First-principles data

Within HSE06+D3, PtBrCl [P-1] is found to have a formation energy of -0.4 eV per atom.
Within DFT-r2SCAN, Ta2Nb3As2P3 [P63/mmc] is found to have a formation energy of -0.9 eV per atom.
Li3MnIrO5 [C2/m] was studied in DFT-r2SCAN, where its formation energy equals -1.8 eV per atom.
Within DFT-r2SCAN, Tl2BaTe4 [P4/nbm] is found to have a formation energy of -0.7 eV per atom.
Within DFT-r2SCAN, Zr2Si [Pnma] (no spin) is found to have a formation energy of -0.7 eV per atom. In the lab, Zr2Si (CuAl2 type, I4/mcm) shows a formation enthalpy of -50 kcal/mol, or -0.723 eV/atom (298 K).
LiFePd2 [P4/mmm] was studied in DFT-r2SCAN, where its formation energy equals -0.3 eV per atom.
Within r2SCAN+rVV10, LiMoN2 [R3m] is found to have a formation energy of -0.7 eV per atom. When LiMoN2 (R3) is measured, the formation enthalpy is -390 kJ/mol (high-temperature calorimetry).
Within r2SCAN+rVV10, AlHSe [I212121] is found to have a formation energy of -0.5 eV per atom.
As2Te [P-3m1] was studied in r2SCAN+rVV10, where its formation energy equals 0.0 eV per atom.
Within DFT-r2SCAN, K2ZnFeO4 [I-4] is found to have a formation energy of -1.6 eV per atom.
Within DFT-PBE, ScMgPd [P-62m] is found to have a formation energy of -0.6 eV per atom.
Within DFT-HSE06, Mn5Se2S3 [R3m] is found to have a formation energy of -1.1 eV per atom.
Within DFT-r2SCAN, Ba2AgIO6 [Fm-3m] is found to have a formation energy of -1.7 eV per atom.
LaGdFeSi2 [C2/m] was studied in DFT-PBE, where its formation energy equals -0.6 eV per atom.
Within DFT-r2SCAN, Eu(N3)F [Cmcm] is found to have a formation energy of -1.3 eV per atom.
CsAuO2 [Cmcm] was studied in r2SCAN+rVV10, where its formation energy equals -0.9 eV per atom.
OsGe4P4 [P1] was studied in DFT-r2SCAN, where its formation energy equals -0.2 eV per atom.
Within DFT-r2SCAN, AuInS2 [I-42d] is found to have a formation energy of -0.4 eV per atom.
Li3AuO [Pm-3m] was studied in r2SCANh, where its formation energy equals -1.3 eV per atom.
K3AlSb2O6 [P-3m1] was studied in DFT-r2SCAN, where its formation energy equals -1.9 eV per atom.
Ni2GaOF5 [I41md] was studied in r2SCAN+U, where its formation energy equals -2.3 eV per atom.
Within DFT-r2SCAN, Eu3V2O7 [I4/mmm] is found to have a formation energy of -3.1 eV per atom.
LaZnSn [P63/mmc] was studied in DFT-r2SCAN, where its formation energy equals -0.7 eV per atom.
ReAlSi [P4/nmm] was studied in DFT-r2SCAN, where its formation energy equals -0.5 eV per atom.